At the PBE level, NaLaZr2O6 (space group I-42m) (+2% biaxial strain in the (001) plane) shows a length of lattice vector a of 5.840 Å, a lattice parameter c of 8.274 Å, a ρ of 5.181 g/cc, a mean nearest-neighbour distance of 2.198 Å, a shortest Na–neighbor distance in the first coordination shell of 2.697 Å and a longest center-to-vertex distance in the Na coordination polyhedron of 2.920 Å.

According to PBE, InGaBN3 (space group Cm) has a length of lattice vector a of 16.90 Å, a b-axis lattice constant of 3.135 Å, a lattice parameter c of 4.890 Å, a ρ of 6.085 g/cc, a mean nearest-neighbour distance of 1.778 Å and an angle between the a and c axes of the conventional cell of 90.20 degrees.

At the PBE+U level, RbNiSbO₄ (space group R3̄) shows a length of lattice vector a of 5.276 Å and a lattice parameter c of 30.84 Å.

At the PBE level, a two-dimensional crystal of ordered In₀.₇₅Ga₀.₂₅Se (uniaxially strained in-plane by +4.8%, normal to a shortest lattice vector) shows a length of lattice vector a of 3.960 Å, a b-axis lattice constant of 7.277 Å, a mean nearest-neighbour distance of 2.625 Å, a thickness between the outermost atoms of 5.266 Å, a shortest Se–neighbor distance in the first coordination shell of 2.547 Å and a longest center-to-vertex distance in the Se coordination polyhedron of 2.760 Å.

In the lab, unstrained LiPtF6 (R-3) shows a = 5.024, c = 13.623 Å. At the PBE level, LiPtF₆ (space group R3̄) (+1% [0001] uniaxial strain) (remark: doubtful) shows a length of lattice vector a of 5.156 Å.

At the PBEsol level, EuIn₂Si₂ (space group P4mm) (-2.4% [001] uniaxial strain) shows a length of lattice vector a of 4.403 Å, a lattice parameter c of 6.948 Å, a ρ of 5.396 g/cc, a mean nearest-neighbour distance of 2.772 Å, a shortest Si–neighbor distance in the first coordination shell of 2.670 Å and a longest center-to-vertex distance in the Si coordination polyhedron of 3.172 Å.

According to PBE, YSc₄N₅ (space group R3̄m) has a length of lattice vector a of 3.252 Å, a lattice parameter c of 39.82 Å, a ρ of 4.627 g/cc and a mean nearest-neighbour distance of 2.290 Å.

At the PBE+D3(BJ) level, Bi₂Sb₂SeTe₅ (space group R3m) ((0001)-plane biaxial strain: -0.75%) shows a length of lattice vector a of 4.253 Å, a lattice parameter c of 60.07 Å, a ρ of 7.298 g/cc, a mean nearest-neighbour distance of 3.033 Å, a shortest Se–neighbor distance in the first coordination shell of 3.008 Å and a longest center-to-vertex distance in the Se coordination polyhedron of 3.069 Å.